First-principles data

HSE06 gives Cl2I2Th in I41md a calculated least direct gap of 3.59 eV.

r2SCAN predicts that Ba2Pd3Zn14 in R-3m has a net magnetic moment of 0.00 μB per atom.

PBE gives TiRe in Pm-3m a net magnetic moment of 0.00 μB per atom.

G₀W₀@r2SCAN gives O7P2Th in R-3 (start: r²SCAN) a least direct gap by G0W0 from r2SCAN of 8.58 eV and an excess of the least direct gap over the band gap by G0W0 from r2SCAN of 0.00 eV.

r2SCAN predicts that VWB2 in Amm2 has a shear modulus of 233 GPa and a Young's modulus of 566 GPa.

r2SCAN gives CSiV2 in P63/mmc a density of 5.27 g/cm³, an energy above competing phases of 14 meV/atom, a cohesive energy of 5.99 eV/atom and a states at Fermi level of 0.48 per eV per atom.

HSE06 predicts that BrHgI in P213 has a calculated least direct gap of 3.05 eV. In experiments on BrHgI (alloy, Cmc21), the band gap is 2.7 eV (approximate absorption edge from UV-vis diffuse reflectance).

r2SCAN predicts that LiSn2Te3 in P-3m1 has a density of 5.93 g/cm³, an energy above competing phases of 17 meV/atom, a cohesive energy of 2.95 eV/atom and a states at Fermi level of 0.44 per eV per atom.

PBE predicts that As4Pt3Y4 in Imm2 has a formation energy of -1.23 eV per atom.

r2SCAN+U predicts that F7Fe2K3 in I4/mmm has a volume of 15.2 Å³ per atom.

r2SCAN gives CrLiSe2 in P63mc a density of 4.87 g/cm³, an energy above competing phases of 8 meV/atom and a cohesive energy of 3.64 eV/atom.

r2SCAN+rVV10 predicts that FRhTe in P63/mmc has a net magnetic moment of 0.00 μB per atom.

HSE06+D3 predicts that Rb4BiBr3 in P21/m has a density of 4.08 g/cm³ and an energy above competing phases of 39 meV/atom.

r2SCAN+U gives FeMn2O6 in P42/mnm a volume of 9.5 Å³ per atom.

PBE gives KLiBeF4 in P63 a calculated band gap of 6.87 eV.

HSE06 predicts that F2Mg in I4/m has a calculated band gap of 9.35 eV. Experiment gives F2Mg (P42/mnm) a band gap of 12.4 eV (reflectance).

r2SCAN+rVV10 gives K2Pb2Se3 in I213 a calculated band gap of 1.43 eV.

r2SCAN predicts that Hg2O6S2 in R-3 has a net magnetic moment of 0.00 μB per atom.

r2SCAN gives PbGeTeO6 in P312 a shear modulus of 53 GPa and a Young's modulus of 138 GPa.

r2SCAN predicts that AlF4Rb in P4/mbm has a formation energy of -3.67 eV per atom.

r2SCAN gives AlCs2H6Li in P-3m1 a volume of 16.2 Å³ per atom.

r2SCANh predicts that AlP in Aem2 has a calculated least direct gap of 3.29 eV and a density of 2.22 g/cm³. Experiment gives AlP (cubic, F-43m) a density of 2.4 g/cm³ (300 K). Experiment gives AlP (zincblende, F-43m) a smallest direct gap of 3.63 eV (4 K, optical).

G₀W₀@r2SCAN gives NaLi2AlF6 in R3 (start: r²SCAN) a least direct gap by G0W0 from r2SCAN of 13.54 eV and an excess of the least direct gap over the band gap by G0W0 from r2SCAN of 0.11 eV.

r2SCAN+rVV10 gives BiCs2LaS4 in R-3m a net magnetic moment of 0.00 μB per atom.

r2SCAN+rVV10 gives KAg2Br3 in Immm a formation energy of -0.91 eV per atom.

r2SCAN predicts that BNi6Zn2 in P-3m1 has a net magnetic moment of 0.00 μB per atom.

HSE06 predicts that zinc-blende MgS has a calculated least direct gap of 4.59 eV.

r2SCAN gives BiBrSe in Pnma a net magnetic moment of 0.00 μB per atom.

r2SCAN gives AuBaO5Ru in Cmcm a largest altermagnetic splitting of 0.12 eV, a mean altermagnetic splitting of 0.016 eV and a lead of the best altermagnetic order over the best other of 2.4 meV per magnetic atom.

r2SCAN gives Cr3Cs2O12Th in R3 a density of 4.51 g/cm³, an energy above competing phases of -6 meV/atom and a cohesive energy of 5.22 eV/atom.

PBE gives Ac2I2Te in R-3m a calculated band gap of a free layer of 0.00 eV.

r2SCAN predicts that GaH5Na2 in I-42d has a net magnetic moment of 0.00 μB per atom.